crystal	symmetry	system	method	result	expt.
Mo2AlB2	P4/mbm	(301) surface	DFT (r2SCAN)	specific surface energy 2.99 J/m2	-
cubic CaPd3Ti4O12	Im-3	-	hybrid DFT (HSE06)	atomic volume 10.4 Å³/atom	volume 10.54 Å³/atom (300 K, diffraction)
cubic Hf2N3	Ia-3	-	DFT (r2SCAN)	ΔEf -1.52 eV atom⁻¹	-
monoclinic KC2HO2N10·H2O	P2_1/c	-	hybrid DFT (HSE06)	calculated bandgap 4.36 eV	-
Li2Pt3Cu2	Ibam	-	DFT (r2SCAN)	atomic volume 14.0 Å³/atom	-
InCl	I-42m	-	hybrid DFT (HSE06)	calculated bandgap 1.89 eV	-
TlNb13O33	Pmmm	-	DFT (r2SCAN)	shear modulus of elasticity 35 GPa; Young's modulus 90 GPa	-
monoclinic MnAl2	C2/c	-	DFT (r2SCAN)	ΔEf -0.23 eV atom⁻¹	-
CdZn3In2Al2As4S4	P1	-	G0W0 with spin-orbit coupling	calculated bandgap 2.31 eV	-
rhombohedral BaSrTeS	R3m	-	HSE06+D3	calculated lowest direct bandgap 2.78 eV; ρ_calc 4.81 g/cm^3; signed distance to the hull of all other phases (positive above) 68 meV/atom	-
tetragonal NbBO4	I4_1/amd	-	DFT (r2SCAN)	calculated lowest direct bandgap 3.13 eV	-
alpha-SnO	P4/nmm	(001) surface	r²SCAN+rVV10	specific surface energy 0.26 J/m2	-